Simulation summary

Ti2Fe4Al3 (space group P-3m1)
functional: DFT-r2SCAN
shear modulus μ: 100 GPa
Young's modulus E: 247 GPa

TiV₂C₂ (space group R3̄m)
functional: DFT-r2SCAN
shear modulus μ: 140 GPa
Young's modulus E: 351 GPa

thortveitite-type magnesium diarsenate
functional: DFT-r2SCAN
shear modulus μ: 56 GPa
Young's modulus E: 146 GPa

β-barium tetraborate
functional: DFT-r2SCAN
shear modulus μ: 127 GPa
Young's modulus E: 307 GPa

chalcopyrite copper gallium ditelluride
functional: r²SCAN+rVV10
shear modulus μ: 28 GPa
Young's modulus E: 73 GPa
lab value: Young's modulus 60.4 GPa (chalcopyrite, ultrasound)

Fe8N (space group I4/mmm)
functional: DFT-r2SCAN
shear modulus μ: 83 GPa
Young's modulus E: 217 GPa

AgCuZnGeTe₄ (space group I4̄)
functional: DFT-r2SCAN
shear modulus μ: 22 GPa
Young's modulus E: 57 GPa

AgMg₂AlTe₄ (space group I4̄2m)
functional: r²SCAN+rVV10
shear modulus μ: 14 GPa
Young's modulus E: 39 GPa

Nb₃In₂C (space group P4₁32)
functional: DFT-r2SCAN
shear modulus μ: 97 GPa
Young's modulus E: 247 GPa

Fe₅Si₃ (space group R3̄m)
functional: DFT-r2SCAN
shear modulus μ: 155 GPa
Young's modulus E: 386 GPa
lab value: Fe5Si3 (P63/mcm): Young's modulus 225 GPa (polycrystal, 273 K, flexural resonance)

LaCoO₃ (lanthanum cobalt oxide) (space group C2/c)
functional: r²SCAN+U
shear modulus μ: 59 GPa

CaPb₂Sb₂ (space group R3̄m)
functional: r²SCAN+rVV10
shear modulus μ: 21 GPa
Young's modulus E: 53 GPa

Pb₈Ti₈O₂₃ (space group Pm)
functional: r²SCAN+U
shear modulus μ: 37 GPa
Young's modulus E: 93 GPa

ZrPtPb (space group F-43m)
functional: DFT-r2SCAN
shear modulus μ: 59 GPa
Young's modulus E: 154 GPa

BaInSb (space group Pnma)
functional: r²SCAN+rVV10
shear modulus μ: 19 GPa
Young's modulus E: 47 GPa

BaCrN₂ (space group I4̄2d)
functional: DFT-r2SCAN
shear modulus μ: 39 GPa
Young's modulus E: 104 GPa

Ca5Al2Si3O14 (space group P1)
functional: DFT-r2SCAN
shear modulus μ: 37 GPa
Young's modulus E: 94 GPa

Cu₄O₃ (space group I4₁/amd)
functional: r²SCAN+U+rVV10
shear modulus μ: 20 GPa
Young's modulus E: 57 GPa

Cu₂NiSiO₅ (space group C2/m)
functional: r²SCAN+U
shear modulus μ: 36 GPa
Young's modulus E: 98 GPa

Na₆CeO₅ (space group Cmcm)
functional: DFT-r2SCAN
shear modulus μ: 28 GPa
Young's modulus E: 73 GPa

Mn₂Al₅ (space group P6₃/mmc)
functional: DFT-r2SCAN
shear modulus μ: 74 GPa
Young's modulus E: 180 GPa

HfSe (space group P6̄m2)
functional: r²SCAN+rVV10
shear modulus μ: 86 GPa
Young's modulus E: 214 GPa

KPO2F2 (space group Pnma)
functional: DFT-r2SCAN
shear modulus μ: 7 GPa
Young's modulus E: 18 GPa

Rb₂CrF₆ (space group I4/mmm)
functional: DFT-r2SCAN
shear modulus μ: 9 GPa
Young's modulus E: 24 GPa